Calculated properties

cubic aluminum phosphide, +1% uniaxial strain along [001] by DFT (PBEsol) → calculated energy gap 1.41 eV [experiment: unstrained AlP (F-43m): band gap 2.5 eV (0 K)]
AuCuGe2 [P-3m1] by DFT (PBE) → enthalpy of formation 0.03 eV atom⁻¹
NaTaN2 [R-3m] by DFT (PBEsol) → GH 101.7 GPa, Young's modulus E in the Hill approximation 246.9 GPa, c11 430.5 GPa, c12 83.50 GPa, c13 39.93 GPa
BP [P-6m2] by r2SCAN meta-GGA → enthalpy of formation 0.99 eV atom⁻¹ [experiment: BP (F-43m): formation enthalpy -115 kJ/mol (give or take 0.024, from β-rhombohedral boron and white phosphorus, at 298 K, by fluorine combustion calorimetry)]